Computed values

compound & space group & case & functional & remark & result & observed \\
\hline
tetragonal PbTiO$_{3}$ & - & under an applied pressure of 7.5 GPa & GGA-PBEsol & without LO-TO splitting & top zone-centre optical mode 593 cm⁻¹ & PbTiO3 (tetragonal, P4mm) at ambient pressure: highest zone-centre phonon 794 cm⁻¹ (single crystal, A1(LO3) mode, Raman) \\
tetragonal Pb$_{2}$SnTi$_{3}$O$_{9}$ & P4/mmm & - & LAK & - & hole effective mass (harmonic mean over directions) 0.526 mₑ & - \\
D019 Ti$_{3}$Al & - & - & EAM (force field) & - & V/N 17.2 Å³/atom & volume 16.72 Å³/atom (300 K, diffraction) \\
tetragonal Al$_{2}$PSb & P4/mmm & - & r²SCAN & - & V/N 20.0 Å³/atom & - \\
hexagonal TiAl & P$\bar{6}$m2 & +1.6% biaxial strain parallel to (11$\bar{2}$0), zero out-of-plane strain & r²SCAN & without LO-TO splitting & top zone-centre optical mode 330 cm⁻¹ & - \\
hexagonal AlSn & P$\bar{6}$m2 & - & GGA-PBE & - & Debye temperature (elastic) 217.0 K & - \\
Zn2SnGeN4 & Pc & -0.75% uniaxial strain along [001] & GGA-PBE & - & calculated band gap E$_{g}$ 0.67 eV & - \\
theta-Al$_{2}$O$_{3}$ & - & under an applied pressure of 10 GPa & GGA-PBEsol & - & electron effective mass m* 0.39 mₑ & - \\